Simulation summary

When CaGe₄O₉ (C2) is calculated with evGW0, the theoretical E_gap is 6.36 eV.
We ran hybrid DFT (HSE06) on SbAs3Te6 (R3m) and found that its theoretical E_gap is 0.45 eV.
As measured, ZnCN2 (I-42d) has a band gap of 4.32 eV (indirect gap). We ran DD-RSH-CAM with spin-orbit coupling on ZnCN₂ (I4̄2d) and found that its theoretical E_gap is 6.29 eV.
We ran DFT (r2SCAN) on CaLa₃Si₈ (P4̄m2) and found that its theoretical E_gap is 0.00 eV.
We ran hybrid DFT (HSE06) on Mg2HgZnSe4 (I-42m) and found that its theoretical E_gap is 2.14 eV.
We ran DFT (r2SCAN) on Pr₃GaSe₂ (C2/m) (remark: 4f levels left out) and found that its theoretical E_gap is 0.00 eV.
When NbPd₇ (I4/mmm) is calculated with DFT (r2SCAN), the theoretical E_gap is 0.00 eV.
We ran hybrid DFT (HSE06) on Mg₂Al₄Ge₅O₁₈ (Cccm) and found that its theoretical E_gap is 5.75 eV.
When BaZnO₂ (P3₁21) is calculated with PBE0, the theoretical E_gap is 4.69 eV.
When Hf3SnO8 (P1) is calculated with PBE0, the theoretical E_gap is 6.17 eV.
When SrCa(O₂)₂ (P4/mmm) is calculated with hybrid DFT (HSE06), the theoretical E_gap is 4.77 eV.
When Ba(SH)Br (P6₃mc) is calculated with an optimally tuned hybrid with spin-orbit coupling, the theoretical E_gap is 6.24 eV.
When Ba₃CaPd (Cm) is calculated with DFT (LDA), the theoretical E_gap is 0.00 eV.
When LuBiTe₃ (R3m) is calculated with hybrid DFT (HSE06) (remark: without spin-orbit coupling), the theoretical E_gap is 1.32 eV.
When NaBiS2 (alloy, Fm-3m) is measured, the band gap is 1.4 eV (nanostructure, optical absorption). When NaBiS₂ (R3̄m) is calculated with G0W0 with spin-orbit coupling, the theoretical E_gap is 1.72 eV.
We ran hybrid DFT (HSE06) on Ag₂ZnSiTe₄ (I4̄) and found that its theoretical E_gap is 1.56 eV.
We ran hybrid DFT (HSE06) on La₃AlO₆ (Ia3̄) and found that its theoretical E_gap is 2.50 eV.
When SrAs₂P (C2/m) is calculated with hybrid DFT (HSE06), the theoretical E_gap is 0.07 eV.
We ran DFT (r2SCAN) on Na₅VO₅ (Pbcm) and found that its theoretical E_gap is 2.47 eV.
We ran hybrid DFT (HSE06) on Cu₂InAlSeS₃ (P1) and found that its theoretical E_gap is 1.88 eV.
When KTlGeSe3 (C2/m) is calculated with G0W0 with spin-orbit coupling, the theoretical E_gap is 2.40 eV.
We ran DFT (r2SCAN) on TmCo3Be2 (P6/mmm) (remark: 4f levels left out) and found that its theoretical E_gap is 0.00 eV.
We ran DFT (r2SCAN) on half-Heusler TiCoSb (F-43m) and found that its theoretical E_gap is 1.20 eV.
When Pt3Bi2Se2 (I213) is calculated with r2SCAN+rVV10, the theoretical E_gap is 0.00 eV.
When InNb₃O₉ (Pmc2₁) is calculated with DFT (r2SCAN), the theoretical E_gap is 3.02 eV.
When CdBeS2 (I-42d) is calculated with TASK, the theoretical E_gap is 3.97 eV.
When HgIn4As4Se (R3m) is calculated with HSE06+D3, the theoretical E_gap is 0.44 eV.
We ran DFT (r2SCAN) on Li₃ZnAl₂ (I4₁/amd) and found that its theoretical E_gap is 0.00 eV.
When NiPdTeO₆ (P4₂nm) is calculated with r2SCAN+U, the theoretical E_gap is 0.82 eV.
We ran DD-RSH-CAM with spin-orbit coupling on GaNbO₄ (C2/m) and found that its theoretical E_gap is 6.49 eV.
When Cd2OTe (I-42d) is calculated with hybrid DFT (HSE06), the theoretical E_gap is 0.45 eV.
When Rh₂Ge (Pnma) is calculated with DFT (r2SCAN), the theoretical E_gap is 0.00 eV.